First-principles data

In experiments on ZnCoFe4O8 (alloy, Fd-3m), the band gap is 1.31 eV (diffuse reflectance). With PBEsol+DMFT at 600 K, paramagnetic, we obtain for cubic ZnCoFe4O8 (F-43m) (double counting: following, kelvin: 600) a paramagnet's gap by DMFT of 4.3 eV, a paramagnet's largest lasting local moment along one axis by DMFT of 4.74 μB and a largest instantaneous local moment along one axis by DMFT of 4.76 μB. With r2SCAN+DMFT at 600 K, paramagnetic, we obtain for monoclinic Na2CrF4 (P21/c) (double counting: following, kelvin: 600) a paramagnet's gap by DMFT of 3.9 eV, a paramagnet's largest lasting local moment along one axis by DMFT of 3.92 μB and a largest instantaneous local moment along one axis by DMFT of 3.94 μB. Calculations on orthorhombic NiPd6Ga2 (Fmmm) (double counting: fixed, kelvin: 600) with r2SCAN+DMFT at 600 K with a fixed double counting, paramagnetic yield a paramagnet's gap by DMFT of 0.0 eV. Calculations on Ni3(AsO4)2 (Cmce) (double counting: following, kelvin: 600) with r2SCAN+DMFT at 600 K, paramagnetic yield a paramagnet's gap by DMFT of 4.4 eV, a paramagnet's largest lasting local moment along one axis by DMFT of 1.88 μB and a largest instantaneous local moment along one axis by DMFT of 1.91 μB.